Simulation summary

Calculations on a Co_i center in ZrTi2O6 (zirconium titanium oxide) (#1) with the study of a defect in HSE06 (with r2SCAN's lattice and size correction) yield a HSE06 trap depth of the deepest defect level, relative to the nearest band edge of 1.75 eV. Calculations on a (010) slab of NbTe3 (niobium telluride) (#63) with the study of adsorption in HSE06 (starting from r2SCAN's structures) yield a hydrogen adsorption energy calculated with the HSE06 hybrid functional of 0.36 eV. With r2SCAN, we obtain for Zr2O (zirconium oxide) (#149) an elongation of the equilibrium crystal shape of 1, a flatness of the Wulff construction of 1.06, a surface area fraction of the dominant form on the equilibrium crystal shape of 40 %, a Wulff-shape surface energy Σγ_hkl A_hkl/ΣA_hkl of 1.76 J/m2, an energy of formation for a particle 5 nanometres in size of -1.733 eV/atom and a Wulff shape sphericity Ψ of 0.94. Calculations on PrMnO4 (praseodymium manganese oxide) (#14) with r2SCAN yield a ΔHf of -2.58 eV/atom. Calculations on CoIr intermetallic (#187) with r2SCAN yield an elongation of the equilibrium crystal shape of 1, a flatness of the Wulff construction of 1.02, a surface area fraction of the dominant form on the equilibrium crystal shape of 36 %, a Wulff-shape surface energy Σγ_hkl A_hkl/ΣA_hkl of 2.468 J/m2, an energy of formation for a particle 5 nanometres in size of 0.262 eV/atom and a Wulff shape sphericity Ψ of 0.95. Calculations on AgCu2AsS4 (#31) with r2SCAN yield an interband spacing to the next-higher band at the electron band edge of 0.48 eV, a minimum splitting between the top two valence bands near the VBM of 0.00 eV, a smallest principal effective mass of holes of 0.96 mₑ, a hole effective mass in the heaviest direction of 1.49 mₑ, a splitting between the spin-up and spin-down valence band maxima of 0.00 eV and an energy separation to the next band at the valence band maximum of 0.01 eV. Calculations on Ba3Hg3Bi4 intermetallic (#220) with r2SCAN+rVV10 yield an elongation of the equilibrium crystal shape of 1, a flatness of the Wulff construction of 1, a Wulff-shape surface energy Σγ_hkl A_hkl/ΣA_hkl of 0.628 J/m2, an energy of formation for a particle 5 nanometres in size of -0.579 eV/atom and a Wulff shape sphericity Ψ of 0.98. With RPBE, we obtain for a (10-11) slab of Chevrel-type CdMo6Se8 a RPBE-calculated oxygen adsorption energy ΔE_O* of 0.75 eV, an E_ads of CO (RPBE) of -1.05 eV and an O adsorption energy minus CO adsorption energy (RPBE) of 1.80 eV. Calculations on Sc2Ge2O7 (Fd-3m) with HSE06 yield a theoretical direct band gap of 5.70 eV and a theoretical electronic band gap Eg with SOC included of 5.60 eV. Calculations on Pb8Zr4Ti3SnO24 (#107) with r2SCANh yield a magnetic moment of 0.00 Bohr magnetons per atom. Calculations on Th4As3S (#13) with r2SCAN yield a V/N of 26.2 Å³/atom. With r2SCAN, we obtain for Li2In3SbO8 (#166) a crystallographic density Dx of 5.61 g cm⁻³, an energy above the lowest-energy combination of other phases of 45 meV/atom and an atomization energy per atom of 4.38 eV/atom. Calculations on SnNb(PO4)3 (R3c) with r2SCANh yield a theoretical direct band gap of 4.56 eV, a theoretical electronic band gap Eg with SOC included of 4.52 eV, a crystallographic density Dx of 3.40 g cm⁻³ and an energy above the lowest-energy combination of other phases of -8 meV/atom. With r2SCAN+rVV10, we obtain for NaLa2Se3 (sodium lanthanum selenide) (#164) a magnetic moment of 0.00 Bohr magnetons per atom. With r2SCAN, we obtain for PrGd7Ga8O24 (Cm) a ΔHf of -2.93 eV/atom. Calculations on a (105) slab of Hf2Au intermetallic (#139) with r2SCAN yield a surface energy of 1.88 J/m2. With r2SCAN, we obtain for the (110) surface of Zr4CuAl (I422) a surface energy of 1.94 J/m2. Calculations on a (310) slab of Ti4As3 (titanium arsenide) (#220) with r2SCAN yield a surface energy of 1.32 J/m2. With r2SCAN, we obtain for a (10-3) slab of Co4Rh intermetallic (#11) a WF of 4.73 eV. With HSE06, we obtain for DyAgTe2 (P-421m) (remark: 4f levels left out) a theoretical direct band gap of 1.46 eV. With r2SCAN, we obtain for YSb3Se6 (#11) a ΔHf of -0.75 eV/atom. With G0W0 from r2SCAN (with r2SCAN's spin-orbit coupling added), we obtain for CaSn2P2 (calcium tin phosphide) (#194) a theoretical lowest direct G₀W₀ quasiparticle gap including SOC of 1.77 eV and a theoretical ΔEg (direct minus fundamental, SOC-corrected G0W0) of 0.75 eV. With r2SCAN, we obtain for a (103) slab of SrCd2Ge2 (strontium cadmium germanide) (#139) (remark: on (103), next to Ge and Sr) a r2SCAN H2* dissociation barrier of 0.86 eV, an energy barrier for dissociating gaseous H2 on the surface (r²SCAN) of 0.763 eV, an adsorption energy ΔE_ads of H2 dissociated into neighboring fragments, calculated with r2SCAN of 0.29 eV and a transition-state energy ETS for dissociative adsorption of H2 (r²SCAN) of 0.76 eV. Calculations on a (02-21) slab of PbSn15S32 (lead tin sulfide) (#166) with r2SCAN yield a surface energy of 0.38 J/m2. With r2SCAN, we obtain for Co4Al intermetallic (#87) a V/N of 11.3 Å³/atom. Calculations on the (010) surface of Ag2HgGeTeS3 (Cm) with r2SCAN yield a surface energy of 0.31 J/m2. Calculations on Ni(SCN)2 (#12) with r2SCAN+rVV10 yield a V/N of 15.6 Å³/atom. As measured, it has a volume of 15.96 Å³/atom (2 K, diffraction). With r2SCANh, we obtain for HgIn4As4Se (#160) a ΔHf of -0.40 eV/atom. With BEEF-vdW, we obtain for NdPdSn intermetallic (#189) a V/N of 23.8 Å³/atom. With r2SCAN, we obtain for Cu2GeSe2S (#44) a ΔHf of -0.31 eV/atom. Calculations on Cu3Au-type ScPt3 with r2SCAN yield a V/N of 15.7 Å³/atom. Experiment gives it a volume of 15.50 Å³/atom (diffraction). Calculations on a (010) slab of Ca5Rh14B10 (calcium rhodium boride) (#69) with r2SCAN yield a surface energy of 1.86 J/m2.